DFT results

Within vdW-DF-cx, AgNbCl6 (silver niobium chloride) (P312) is found to have a net magnetization of 0.00 μB per atom.
Cs3Cu2Br5 (cesium copper bromide) (P2_1/m) was studied in DFT-LDA, where its formation energy per atom equals -1.20 eV per atom.
Within r2SCAN meta-GGA, TlLaBr4 (thallium lanthanum bromide) (R-3m) is found to have a formation energy per atom of -1.82 eV per atom.
Within GGA-PBE, the Ti-Re compound Ti4Re (I4/m) is found to have a net magnetization of 0.00 μB per atom.
Within r2SCAN meta-GGA, YGeB (I4_1md) is found to have a D_calc of 6.05 g/cm^3, a decomposition energy ΔEd (compound minus competing phases) of 250 meV/atom, a cohesive energy (E_coh) of 5.26 eV per atom and a N(EF) of 0.15 per eV per atom.
Within DD-r2SCANH with spin-orbit coupling, Cu2MgSiTe4 (I-42m) is found to have a computed electronic band gap of 1.55 eV.
Within r2SCAN meta-GGA, the V-Re-Rh compound V2ReRh9 (R3m) is found to have a net magnetization of 0.00 μB per atom.
Within r2SCAN meta-GGA, Li5CoN2 (lithium cobalt nitride) (Pmmm) is found to have a largest site-resolved magnetic moment of 1.50 Bohr magnetons, a μ0M of 0.00 T and an energy of the lowest non-ferromagnetic order relative to the ferromagnetic state of -251.2 meV per magnetic atom.
LiNbIrGa (F-43m) was studied in GGA-PBE, where its formation energy per atom equals -0.59 eV per atom.
Within r2SCAN meta-GGA, the Li-Rh-Zn-Ga compound Li2Rh4ZnGa (R-3m) is found to have a formation energy per atom of -0.38 eV per atom.
Na6PdI8 (sodium palladium iodide) (Fm-3m) was studied in r2SCAN meta-GGA, where its energy of the lowest non-ferromagnetic order relative to the ferromagnetic state equals -15 meV per magnetic atom.
Within GGA-PBE, PtF4 (platinum tetrafluoride) (Cmce) (spin polarization neglected) is found to have a formation energy per atom of -1.17 eV per atom. In experiments on PtF4 (Fdd2), the formation enthalpy is -681.2 kJ/mol (at 298 K, by solution calorimetry).
CoPd2Se2 (Ibam) was studied in r2SCAN meta-GGA, where its D_calc equals 8.91 g/cm^3, its decomposition energy ΔEd (compound minus competing phases) equals 62 meV/atom, its cohesive energy (E_coh) equals 3.85 eV per atom and its N(EF) equals 0.48 per eV per atom.
Within r2SCAN meta-GGA, SrMo6Se2S6 (R-3) is found to have a D_calc of 5.63 g/cm^3, a cohesive energy (E_coh) of 4.85 eV per atom and a N(EF) of 0.339 per eV per atom.
Within HSE06 hybrid DFT, Ba3CaBiI5 (barium calcium bismuth iodide) (Cmmm) is found to have a computed electronic band gap of 1.41 eV.
MnSnO4 (manganese tin oxide) (P2/c) was studied in r2SCAN+rVV10, where its D_calc equals 6.36 g/cm^3 and its cohesive energy (E_coh) equals 5.02 eV per atom.
Within r2SCAN meta-GGA, Li4RhAlGe2 (lithium rhodium aluminum germanide) (P-4m2) is found to have a mean atomic volume of 14.0 Å3/atom.
Rb2SbBrCl4 (P1) was studied in HSE06 hybrid DFT, where its computed smallest direct band-gap energy Eg,dir equals 4.23 eV.
Within PBE+D3, VI2 (vanadium diiodide) (Pnma) is found to have a D_calc of 5.69 g/cm^3. As measured, VI2 (hexagonal, P-3m1) has a density of 5000 kg/m³.
Ca4Sb2Te (I-42d) was studied in r2SCAN+rVV10, where its D_calc equals 4.20 g/cm^3, its decomposition energy ΔEd (compound minus competing phases) equals -21 meV/atom and its cohesive energy (E_coh) equals 3.86 eV per atom.
Within r2SCAN linear response, mean field, Cs2CrTiCl6 (cesium chromium titanium chloride) (C2/m) (transition: Néel) is found to have a mean-field Néel temperature T_N from linear-response theory of 408 K.
CuFeS2 (copper iron sulfide) (I-42d) was studied in r2SCAN meta-GGA, where its maximal altermagnetic spin-splitting energy equals 0.15 eV and its energy of the lowest non-altermagnetic order relative to the lowest altermagnetic order equals 66.5 meV per magnetic atom.
LuAgF4 (lutetium silver fluoride) (I4/mcm) was studied in HSE06 hybrid DFT, where its computed electronic band gap equals 4.20 eV.
Within HSE06 hybrid DFT, Ca2Mg(PO4)2·2H2O (P-1) is found to have a mean atomic volume of 9.8 Å3/atom. As measured, Ca2Mg(PO4)2·2H2O (P-1) has a volume of 9.77 Å³/atom (diffraction).
CaBe2Ge2-type SrPd2Sb2 was studied in r2SCAN+rVV10, where its D_calc equals 7.82 g/cm^3, its decomposition energy ΔEd (compound minus competing phases) equals -26 meV/atom, its cohesive energy (E_coh) equals 4.11 eV per atom and its N(EF) equals 0.41 per eV per atom.
Within r2SCAN+D4, (NS2Cl4)2(SO4) (C2) is found to have a computed electronic band gap of 2.44 eV.
Ba4Co4O11 (R-3m) was studied in r2SCAN+U, where its D_calc equals 5.95 g/cm^3.
Mn4NI5 (I-4) was studied in r2SCAN+U, where its current spin polarization P (maximized over direction) equals 0.0 %, its maximal altermagnetic spin-splitting energy equals 0.00 eV, its average altermagnetic spin splitting equals 0.000 eV and its energy of the lowest non-altermagnetic order relative to the lowest altermagnetic order equals -1.8 meV per magnetic atom.
RbAuBr2 (rubidium gold bromide) (I4/mcm) was studied in r2SCAN meta-GGA, where its D_calc equals 5.22 g/cm^3, its decomposition energy ΔEd (compound minus competing phases) equals 24 meV/atom and its cohesive energy (E_coh) equals 2.80 eV per atom.
Within r2SCAN meta-GGA, Cs2CrO2 (cesium chromium oxide) (Cmcm) is found to have a computed smallest direct band-gap energy Eg,dir of 0.36 eV.
Within r2SCAN+rVV10, the Li-Yb-Bi compound Li7YbBi3 (I4mm) is found to have an elastic shear modulus of 23.9 GPa and an E of 57 GPa.
Na2Ir3Pt3B4 (sodium iridium platinum boride) (P6/mmm) was studied in r2SCAN meta-GGA, where its bulk modulus B0 equals 210 GPa.